We ran HSE06 on Mg2CdZnS4 (space group I-42m, No. 121) and found that its computed minimum direct band gap is 3.44 eV, its calculated density is 3.25 g/cm^3 and its decomposition energy ΔE_d (compound minus competing phases) is 16 meV atom⁻¹. When Y3GaO6 (space group Cmc2_1, No. 36) is calculated with HSE06, the computed minimum direct band gap is 5.60 eV. In experiments on it, the band gap is 5.49 eV (powder, UV-visible absorption). We ran HSE06+D3 on Sn2Sb2Te4S (space group P-3m1) and found that its computed minimum direct band gap is 0.16 eV, its computed band gap with SOC is 0.15 eV, its calculated density is 6.54 g/cm^3 and its decomposition energy ΔE_d (compound minus competing phases) is 29 meV atom⁻¹. When Ba3Sn2 (space group P4_32_12, No. 96) is calculated with HSE06, the computed minimum direct band gap is 0.94 eV.